Within r2SCAN+rVV10, hexagonal MoReS4 (space group P-6m2, #187) (at the lattice parameters of MoReSe4) is found to have an electronic density of states near the Fermi level (within about 0.2 eV) of 0.433 states/eV per atom.

cubic ErYInCd (space group F-43m, #216) was studied in DFT-r2SCAN, where its electronic density of states near the Fermi level (within about 0.2 eV) equals 1.420 states/eV per atom, its average Fermi velocity equals 1.870 10⁵ m/s, its spin polarisation in the vicinity of the Fermi level equals -52.29 % and its largest on-site spin moment equals 2.776 μB.

K (space group Im-3m) was studied in DFT-PBEsol, where its electronic density of states near the Fermi level (within about 0.2 eV) equals 0.719 states/eV per atom, its average Fermi velocity equals 8.470 10⁵ m/s, its VRH Young's modulus equals 3.83 GPa and its elastic stiffness constant C44 equals 3.03 GPa. Measurements on K (Im-3m) find a Young's modulus of 3.53 GPa (bcc) and a C44 of 1.88 GPa (bcc, single crystal, 295 K, adiabatic).

HfZr (space group R-3m) (at 3 GPa) was studied in DFT-PBE, where its electronic density of states near the Fermi level (within about 0.2 eV) equals 1.474 states/eV per atom, its average Fermi velocity equals 4.634 10⁵ m/s and its enthalpy relative to the P-6m2 phase equals 58.56 meV/atom.

ZnB4Sn (space group Pmmm) (at 8 GPa) was studied in rev-vdW-DF2, where its electronic density of states near the Fermi level (within about 0.2 eV) equals 0.222 states/eV per atom.

Within DFT-r2SCAN, half-Heusler NiMnSb (space group F-43m, #216) is found to have an electronic density of states near the Fermi level (within about 0.2 eV) of 0.285 states/eV per atom, an average Fermi velocity of 7.776 10⁵ m/s, a spin polarisation in the vicinity of the Fermi level of 56.17 % and a largest on-site spin moment of 3.948 μB. As measured, it has an ordered moment of 3.85 μB (half-Heusler, for Mn, spin moment only, XMCD sum rules).

rock-salt TiC (space group Fm-3m) (at 4 GPa) was studied in DFT (LDA), where its electronic density of states near the Fermi level (within about 0.2 eV) equals 0.145 states/eV per atom.

Within DFT-PBEsol, cubic Zn2GaSi (space group Fm-3m, #225) (remark: doubtful: the k-mesh, or the interpolation on it, may be too coarse) is found to have an electronic density of states near the Fermi level (within about 0.2 eV) of 0.413 states/eV per atom and an average Fermi velocity of 10.95 10⁵ m/s.

A two-dimensional crystal of Mo2Zr2Se3Te5 was studied in PBE+D3(BJ), where its electronic density of states near the Fermi level (within about 0.2 eV) equals 0.679 states/eV per atom.

rhombohedral Mg3Ag4In (space group R-3m, #166) (biaxial ε_∥ = +1%, (0001) plane) was studied in DFT-PBE, where its electronic density of states near the Fermi level (within about 0.2 eV) equals 0.255 states/eV per atom.

Within r2SCAN+rVV10, Cu2HN (space group R3m) is found to have an electronic density of states near the Fermi level (within about 0.2 eV) of 0.130 states/eV per atom.

orthorhombic Nb2WMo (space group Pmm2, #25) was studied in DFT-r2SCAN, where its electronic density of states near the Fermi level (within about 0.2 eV) equals 0.616 states/eV per atom.

Within DFT (LDA), GeSi2C2Sn (space group P3m1) is found to have an electronic density of states near the Fermi level (within about 0.2 eV) of 0.323 states/eV per atom.

Within LDA (VWN), tetragonal Ni2Cu (space group I4/mmm, #139) (biaxial ε_∥ = +2%, (001) plane) is found to have an electronic density of states near the Fermi level (within about 0.2 eV) of 1.462 states/eV per atom, an average Fermi velocity of 2.181 10⁵ m/s, a spin polarisation in the vicinity of the Fermi level of -69.59 % and a largest on-site spin moment of 0.456 μB.

Within WC, TiNbSi2 (space group R-3m) is found to have an electronic density of states near the Fermi level (within about 0.2 eV) of 0.590 states/eV per atom and an average Fermi velocity of 3.580 10⁵ m/s.

rhombohedral NiAg (space group R-3m, #166) was studied in DFT-PBE, where its electronic density of states near the Fermi level (within about 0.2 eV) equals 1.047 states/eV per atom, its average Fermi velocity equals 3.096 10⁵ m/s, its spin polarisation in the vicinity of the Fermi level equals -52.23 % and its largest on-site spin moment equals 0.319 μB.

cubic Al3Au (space group Pm-3m, #221) was studied in DFT-PBEsol, where its electronic density of states near the Fermi level (within about 0.2 eV) equals 0.364 states/eV per atom and its average Fermi velocity equals 12.40 10⁵ m/s.

Within rev-vdW-DF2, AlBP2 (space group Cmm2) is found to have an electronic density of states near the Fermi level (within about 0.2 eV) of 0.059 states/eV per atom.

Within DFT-r2SCAN, Ag4Te3 (space group R-3m) is found to have an electronic density of states near the Fermi level (within about 0.2 eV) of 0.544 states/eV per atom.

rhombohedral AlPbTe (space group R-3m, #166) (at the lattice parameters of GaPbTe) was studied in rev-vdW-DF2, where its electronic density of states near the Fermi level (within about 0.2 eV) equals 0.549 states/eV per atom.

Within DFT-r2SCAN, monoclinic NiAgCu2 (space group P2, #3) (ε_biax = +4.5% in the (001) plane, all other strains zero) is found to have an electronic density of states near the Fermi level (within about 0.2 eV) of 0.534 states/eV per atom.

tetragonal PbSiGe2 (space group P-4m2, #115) (ε_biax = +1% in the (001) plane, all other strains zero) was studied in DFT-r2SCAN, where its electronic density of states near the Fermi level (within about 0.2 eV) equals 0.057 states/eV per atom, its strain-induced change in total energy equals 1.850 meV/atom and its average of the two in-plane principal stresses (tension taken as positive) equals 1.299 GPa.

cubic ZrTi (space group Pm-3m, #221) (pressure: 10 GPa) was studied in DFT-PBEsol, where its electronic density of states near the Fermi level (within about 0.2 eV) equals 1.825 states/eV per atom and its average Fermi velocity equals 3.501 10⁵ m/s.

tetragonal ZrAgZnC2 (space group I-4m2, #119) (pressure: 6 GPa) was studied in DFT-PBE, where its electronic density of states near the Fermi level (within about 0.2 eV) equals 0.427 states/eV per atom.

trigonal LaCeCu2Sn2 (space group P-3m1, #164) (biaxial ε_∥ = +1.5%, (11-20) plane) was studied in DFT-PBE (remark: doubtful), where its electronic density of states near the Fermi level (within about 0.2 eV) equals 1.599 states/eV per atom and its spin polarisation in the vicinity of the Fermi level equals 80.73 %.

Within DFT-PBE, Hf2CoNi3Si4 (space group C222) is found to have an electronic density of states near the Fermi level (within about 0.2 eV) of 0.518 states/eV per atom, a spin polarisation in the vicinity of the Fermi level of 1.25 % and a largest on-site spin moment of 0.601 μB.

cubic La2CoTiO6 (space group Fm-3m, #225) was studied in DFT-r2SCAN, where its electronic density of states near the Fermi level (within about 0.2 eV) equals 0.425 states/eV per atom, its spin polarisation in the vicinity of the Fermi level equals -99.10 % and its largest on-site spin moment equals 2.647 μB. Measurements on La2CoTiO6 (P21/c) find an ordered moment of 2.88 μB (for Co, 1.5 K, neutron powder diffraction).

Within DFT-PBEsol, tetragonal LaZnSbS (space group P4/nmm, #129) is found to have an electronic density of states near the Fermi level (within about 0.2 eV) of 0.136 states/eV per atom.

Within DFT-r2SCAN, monoclinic PtNi3Si4 (space group Pm, #6) is found to have an electronic density of states near the Fermi level (within about 0.2 eV) of 0.284 states/eV per atom.

Within DFT-PBE, orthorhombic Ti3Mn (space group Cmmm, #65) is found to have an electronic density of states near the Fermi level (within about 0.2 eV) of 1.487 states/eV per atom and an average Fermi velocity of 2.238 10⁵ m/s.

monoclinic Pt3NiGe2Si2 (space group Pm, #6) (ε_biax = +3% in the (001) plane, all other strains zero) was studied in DFT-PBEsol, where its electronic density of states near the Fermi level (within about 0.2 eV) equals 0.277 states/eV per atom, its strain-induced change in total energy equals 29.61 meV/atom and its average of the two in-plane principal stresses (tension taken as positive) equals 10.05 GPa.

Within r2SCAN+rVV10, Ta2Nb2AsP3 (space group Pmm2) (remark: doubtful: the k-mesh, or the interpolation on it, may be too coarse) is found to have an electronic density of states near the Fermi level (within about 0.2 eV) of 0.105 states/eV per atom.